Ba1 Ca1 Hf2 O6 (I4mm) by PBE -> mean atomic volume 14 A^3/atom
Cd2SSe (P3m1) by PBEsol -> mean atomic volume 26 A^3/atom
Sc1 V1 Zn2 (P4/mmm), spins alternating (100) planes by PBEsol -> mean atomic volume 15 A^3/atom
Ge1 Pb1 Sb2 Se4 Te1 (Cm) by PBE -> mean atomic volume 30 A^3/atom
Pb4 Se5 Sn1 (I4/mmm) by PBEsol -> mean atomic volume 28 A^3/atom
PdHg2Zn (Pmm2) by revPBE -> mean atomic volume 19 A^3/atom
layered hexagonal AlN by PBEsol -> mean atomic volume 10 A^3/atom; vs expt.: AlN (P63mc): volume = 10.43 Å³/atom (diffraction)
Bi1 Sn1 (I-4m2) by PBEsol -> mean atomic volume 30 A^3/atom